Computed values

When V$_{2}$MnPd$_{6}$ (space group C2/m, No. 12) is calculated with DFT (r2SCAN), the lattice constant a is 8.556 Å, the lattice constant b is 3.885 Å, the lattice constant c is 8.205 Å, the density is 10.02 g/cm³, the mean distance to the nearest neighbour is 2.625 Å and the β of the conventional cell is 104.8 °.
We ran DFT (PBEsol) on the (10-11) surface of La3Y2 (space group R-3m) (9.3 Å film) and found that its surface energy is 1.03 J/m2.
When a neutral silver vacancy (VAg) (site 6 of 7) in Ag$_{14}$GaSn (space group Amm2, No. 38) (32-atom cell, from the pure elements) is calculated with DFT (LDA) (remark: doubtful: it includes the strain energy of another functional's geometry), the defect formation energy is 0.72 eV.
We ran mBEEF on a sheet of SnSSe (space group C2/c, No. 15) (2 layers) and found that its calculated band gap is 1.53 eV. Measurements on SnSSe (alloy, P-3m1) find a band gap of 1.59 eV (nanostructure, diffuse reflectance).
When calcium-site hafnium (HfCa) (14-fold site) in SrCa$_{8}$Mg$_{4}$ (space group C2/m, No. 12) (1 in 16) is calculated with hybrid DFT (HSE06), the density of states within about 0.4 eV of the Fermi level is 0.844 states/eV per atom.
When neutral antisite vanadium on the copper sublattice in AgCu$_{3}$V$_{4}$O$_{12}$ (space group Im-3, No. 204) (40-atom cell) is calculated with hybrid DFT (HSE06) (remark: doubtful: the cells may be in different spin or electronic states, so their differences needn't come from the stated change), the density of states within about 0.4 eV of the Fermi level is 0.003 states/eV per atom.
When the (101) facet of Cd$_{2}$GeSe$_{4}$ (space group I-42m, No. 121) (5.2 Å film) is calculated with r²SCAN+rVV10 (remark: doubtful: it includes the strain energy of another functional's geometry), the surface energy is 0.34 J/m2.
When a neutral Ti vacancy (site 1 of 3) in Ti5Mn4Co (space group P4/mmm) (40-atom cell) is calculated with DFT (r2SCAN) (remark: doubtful), the mean outward shift of the defect site's first shell of neighbours is -0.179 Å and the largest shift of a host atom is 0.185 Å.
We ran AM05 on the (010) facet of LaPd$_{8}$In$_{2}$ (space group P-1, No. 2) (6.2 Å film) and found that its work function is 4.38 eV.
When the (100) facet of MgMnGe (space group P4/nmm, No. 129) (3.8 Å film) is calculated with DFT (r2SCAN), the work function is 3.97 eV.
We ran PBEsol+DMFT on iridium-site nickel (NiIr) (next to 12 Ir) in RuIr (space group P-6m2, No. 187) (25% Ni) and found that its largest lasting moment of a d shell in the paramagnet is 0.139 μB and its largest instantaneous moment of a d shell is 1.586 μB.
We ran r²SCAN-L on ordered CaPb$_{2}$Te$_{0.5}$Se$_{1.5}$S (space group Pmm2, No. 25) and found that its onset of strong absorption (10 per μm) is 1.977 eV, its reflectance at 589 nm is 39.33 %, its refractive index at 589 nm is 4.263, its extinction coefficient at 589 nm is 0.637, its refractive index at 193 nm is 0.953 and its extinction coefficient at 193 nm is 1.957.
We ran DFT (PBEsol) on silicon-site gold (AuSi) in A15 trimolybdenum silicide (space group Pm-3n, No. 223) (1 in 8) and found that its substitution energy is 1.88 eV.
We ran LAK on Zn$_{2}$HfSnO$_{6}$ (space group P2$_{1}$/c, No. 14) and found that its mean electron mass is 0.30 m_e.
We ran hybrid DFT (HSE06) on the (001) facet of Ba$_{2}$CaS$_{3}$ (space group Immm, No. 71) (13.0 Å film) and found that its calculated smallest direct gap is 3.049 eV.
When Pb2SnS2Se (space group P-3m1) is calculated with HISS (remark: doubtful), the hole mass (harmonic mean over directions) is 0.108 m_e.
When Sc$_{7}$Co$_{2}$Se$_{2}$ (space group Imm2, No. 44) is calculated with N12, the density of states within about 0.4 eV of the Fermi level is 0.928 states/eV per atom.
When the (10-10) surface of Li3LaAs2 (space group P-3m1) (18.7 Å film) is calculated with DFT (r2SCAN), the ionization energy is 4.10 eV.
We ran rev-vdW-DF2 on a sheet of In2TeSe (space group P63mc) (2 layers) (remark: doubtful) and found that its electron affinity is 5.11 eV.
We ran DFT (r2SCAN) on Pt substituting for Ag in Ag2Cu3Al8 (space group Cmmm) (1 in 4) and found that its lattice constant a is 8.279 Å, its lattice constant b is 12.10 Å, its lattice constant c is 4.142 Å, its mean distance from the doped site to its 8 nearest neighbours is 2.540 Å and its change in volume per atom is -0.802 %.
When the (100) facet of InGa$_{2}$P$_{3}$ (space group C2, No. 5) (5.9 Å film) is calculated with DFT (PBEsol), the electron affinity is 4.77 eV.
We ran hybrid DFT (HSE06) on the (10-10) facet of FrSnAs (space group P6$_{3}$mc, No. 186) (3.7 Å film) and found that its ionization energy is 3.75 eV.
When the (11-20) facet of CdInPS (space group R3m, No. 160) (4.1 Å film) is calculated with DFT (r2SCAN), the ionization energy is 5.93 eV.
When ZnP2 (space group Pna21) is calculated with mBJ (remark: doubtful), the hole mass (harmonic mean over directions) is 0.511 m_e. When ZnP2 (P21/c) is measured, the hole mass is 4.27 m_e (along a, exciton reflectivity and transmission spectra).
When gallium-site germanium (GeGa) in chalcopyrite In$_{0.5}$Ga$_{0.5}$As (25% Ge) is calculated with hybrid DFT (HSE06), the calculated widest gap near the Fermi level is 0.208 eV and the calculated gap between filled and empty levels is 0.000 eV. When In0.5Ga0.5As (alloy, F-43m) is measured, the band gap is 0.72 eV (polycrystal, 300 K, direct, n = 5e16 to 2.5e18 cm-3, photoconductivity).
We ran HISS on a neutral In-on-Sn antisite (site 2 of 3) in Sr2InRh3Sn4 (space group P-4m2) (30-atom cell) and found that its density of states within about 0.4 eV of the Fermi level is 0.467 states/eV per atom.
When a neutral oxygen interstitial (O$_{i}$) in VTiTaO$_{6}$ (space group P4$_{2}$nm, No. 102) (36-atom cell, from the pure elements) is calculated with DFT (PBEsol), the defect formation energy is 0.20 eV.
We ran DFT (r2SCAN) on KBr (potassium bromide) (space group R3m, No. 160) and found that its shear modulus (Hill average) is 7.88 GPa, its Young's modulus (Hill average) is 20.24 GPa, its elastic constant C11 is 23.23 GPa, its elastic constant C12 is 10.91 GPa, its elastic constant C13 is 10.21 GPa and its elastic constant C33 is 32.39 GPa. In the lab, KBr (Fm-3m) shows a shear modulus of 8 GPa (polycrystal, 97% dense) and a Young's modulus of 27 GPa.
When HfTeH2 (space group R3m) is calculated with sX-LDA, the calculated band gap is 0.47 eV.
When tantalum-site tellurium (TeTa) in double perovskite strontium aluminum tantalate (space group Fm-3m, No. 225) (1 in 4) is calculated with RS-DDH, the calculated widest gap near the Fermi level is 2.311 eV, the calculated gap between filled and empty levels is 1.773 eV, the net spin moment of the cell is 1 μB and the largest spin moment on one atom is 0.284 μB.
We ran DFT (r2SCAN) on Zr$_{3}$Nb$_{3}$Pt$_{2}$ (space group R32, No. 155) (remark: doubtful) and found that its energy of mixing from Nb3Pt and Zr3Pt in the Pm-3n structure is -14.19 meV/atom.
We ran hybrid DFT (HSE06) on gallium-site lead (PbGa) in CuGaO$_{2}$ (copper gallium oxide) (space group Pna2$_{1}$, No. 33) (1 in 8) (remark: doubtful: the cell isn't fully relaxed) and found that its calculated widest gap near the Fermi level is 1.422 eV, its calculated gap between filled and empty levels is 1.422 eV, its net spin moment of the cell is 1 μB and its largest spin moment on one atom is 0.701 μB. In the lab, CuGaO2 (Pna21) shows an optical gap of 1.47 eV (at an unstated temperature, by diffuse reflectance, on a powder).